Simulation summary

Formula & Symmetry & System & Method & Remark & Result & observed \\
\hline
smithsonite (ZnCO3) & R-3c & - & PBE+D3 & - & V/N 9.7 Å3/atom & volume = 9.39 Å³/atom (diffraction) \\
KMgNiO6I & P312 & - & HSE06 & - & total magnetic moment per atom 0.20 Bohr magnetons per atom & - \\
PdPt2SeS5 & - & 2D slab & HSE06 & doubtful & E_vac − E_VBM 6.89 eV & - \\
GaAl3N4 & P3m1 & neutral gallium-on-aluminum antisite defect (site 1 of 3), 32 atoms per supercell, pure elements as reference & PBE & doubtful: it includes the strain energy of another functional's geometry & formation enthalpy 2.06 eV & - \\
Ta12Ga3Ge & Fm-3 & - & MACE-MPA-0 (machine-learned potential) & - & Hill-averaged shear modulus GH 71.57 GPa; modulus of elasticity (Hill average) 179.5 GPa; highest Γ-point phonon frequency of the simulation cell 106.3 cm-1; mixing energy relative to Ta3Ge and Ta3Ga in the Pm-3n structure -1.744 meV/atom; Voigt-Reuss-Hill Poisson ratio ν_VRH 0.254; polycrystalline P-wave velocity 3.771 km/s & - \\
Fe2Co & Cmme & (110) slab, 5.8 Å thick film & PBE & - & mean nearest-neighbor separation 2.393 Å; film thickness (nucleus to nucleus) 4.594 Å; shortest interatomic distance 2.305 Å & - \\
rock-salt BaSe & - & neutral oxygen interstitial, supercell of 32 atoms, under barium-rich conditions & PBEsol & - & formation enthalpy -1.05 eV & - \\
AlSe & C2/m & 2D slab, 1-layer & PBE0@PBE & - & calculated Eg (direct) 4.029 eV & - \\
chalcostibite CuSbS2 & - & - & PBEsol & - & calculated widest band gap in the vicinity of the Fermi level 0.738 eV; calculated occupied-unoccupied gap 0.738 eV & band gap = 1.5 eV (approximate) \\
InGa3Al2N6 & P3m1 & neutral Al vacancy (site 1 of 2), 36-atom cell & PBEsol & - & mean outward NN displacement Δr around the defect 0.288 Å; largest displacement of a host atom 0.312 Å & - \\
ZrTaIr2Si2 & Pmn2_1 & - & PBEsol & - & calculated band gap Eg 0.00 eV & - \\
RuIr & R-3m & (11-20) slab, 4.0 Å thick film & rev-vdW-DF2 & - & calculated band gap Eg 0.00 eV & - \\
SnGeSe2 & P2_1/m & 2D slab, number of layers: 2 & HSE06@PBE & - & E_vac − E_VBM 4.93 eV & - \\
CGeSi6 & P3m1 & indium dopant on a germanium site, site fraction 1/4 & r2SCAN & - & electronic density of states near the Fermi level (within about 0.4 eV) 0.126 states/eV per atom & - \\
BiSbSe2Te & P2/m & P substituting for Se (next to 1 Bi and 2 Sb), 6.25% P & PBE+D3(BJ) & - & unit-cell parameter a 7.223 Å; b-axis length 4.137 Å; c lattice constant 9.891 Å; ⟨d⟩ from the doped site to its 3 NNs 2.687 Å; relative change in mean atomic volume -1.049 % & - \\
Cd3SeTe2 & I-4m2 & chlorine dopant on a selenium site, dopant: Cl, 20% & PBE+D3 & - & calculated widest band gap in the vicinity of the Fermi level 0.632 eV; calculated occupied-unoccupied gap 0.000 eV & - \\
Mg & Fm-3m & - & PBEsol & - & electronic density of states near the Fermi level (within about 0.4 eV) 0.462 states/eV per atom & - \\
Sc2O3 & R-3c & (0001) slab, 4.7 Å thick film & rigid-ion Morse (force field) & - & surface formation energy 1.83 J/m^2 & - \\
Ge3Sn & C2/m & (110) slab, H-terminated 8.0 Å slab & r2SCAN & - & E_vac − E_VBM 4.87 eV & - \\
B2 PdIn & - & (110) slab, 6.9 Å thick film & PBEsol & - & mean nearest-neighbor separation 2.757 Å; film thickness (nucleus to nucleus) 4.866 Å; shortest interatomic distance 2.696 Å & - \\
GaAl2As3 & Imm2 & (010) slab, 6.1 Å thick film & r2SCAN & - & EA 4.80 eV & - \\
Sn2GePb & P3m1 & (11-20) slab, 4.5 Å thick film & PBEsol & - & E_vac − E_VBM 4.41 eV & - \\
W4Mo & Fmmm & (010) surface, 6.7 Å film & revPBE & - & work function φ 4.47 eV & - \\
B1 TiC & - & neutral carbon self-interstitial, supercell of 32 atoms, under titanium-rich conditions & MACE-MPA-0 (machine-learned potential) & - & formation enthalpy 5.06 eV & - \\
orthorhombic Ni2Ge & - & - & PBEsol & - & electronic density of states near the Fermi level (within about 0.4 eV) 0.469 states/eV per atom & - \\
HfZr2TiO8 & Amm2 & - & r2SCAN & - & V/N 10.9 Å3/atom & - \\
CoSn2 & - & (101) slab, thickness of about 8 Å, with substitution of the outermost Sn by Sc & PBEsol & - & mean nearest-neighbor separation 2.554 Å; thickness t measured between outermost atomic centres 6.385 Å; distance from a substituted site to the nearest host atom in the film 2.551 Å & - \\
InScZnO4 & R3m & (11-20) slab, 5.1 Å thick film & r2SCAN & - & E_vac − E_VBM 5.59 eV & - \\
Ni7PtGeSi3 & Pm & - & PET-OMat-S (machine-learned potential) & - & V/N 11.8 Å3/atom & - \\
Al2TeSe & - & 2D slab & PBEsol & doubtful & E_vac − E_VBM 5.20 eV & - \\
2H graphite (C) & - & neutral vacancy (site 2 of 2), +3% biaxial (0001) strain, 48-atom supercell, elemental reference states & LCBOP (force field) & doubtful: it includes the strain energy of another functional's geometry & formation enthalpy 7.10 eV & - \\
VO2(B) & C2/m & (100) surface, 11.5 Å film & PBEsol & doubtful: it includes the strain energy of another functional's geometry & surface formation energy 0.89 J/m^2 & - \\